With HSE, we obtain for PtCuRbCl$_{6}$ [P312, #149] a calculated E$_{g}$ of 1.4 eV.
With HSE, we obtain for AgMnTe2 [R-3m] a calculated E$_{g}$ of 0.0 eV.
With HSE, we obtain for SrSiS$_{3}$ [P2$_{1}$/c, #14] a calculated E$_{g}$ of 4.2 eV.
Calculations on InCu$_{2}$Sr$_{2}$ [C2/c, #15] with r²SCAN yield a calculated E$_{g}$ of 0.0 eV.
Calculations on CsReCl6 [R-3] with HSE yield a calculated E$_{g}$ of 0.8 eV.
Calculations on Pt$_{2}$NiMg [Cmmm, #65] with r²SCAN yield a calculated E$_{g}$ of 0.0 eV.
With r²SCAN, we obtain for V$_{2}$ZnO$_{6}$ [C2/c, #15] a calculated E$_{g}$ of 2.5 eV. Experiment gives V2ZnO6 (C2/m) a band gap of 2.09 eV (powder, diffuse reflectance).
With HSE, we obtain for MgCuNaS$_{2}$ [P2/c, #13] a calculated E$_{g}$ of 3.6 eV.